Simulation summary

Experiment gives unstrained TaAl3 (I4/mmm) a volume of 15.75 Å³/atom (293 K, diffraction). According to EAM (force field), D022 TaAl3 [I4/mmm] (+2% uniaxial strain along [001]) has a V/N of 16.9 Å³ per atom.
According to CHGNet 0.3.0 (machine-learned potential), Sr2HfSnO6 [P4/mmm] has a V/N of 14.1 Å³ per atom.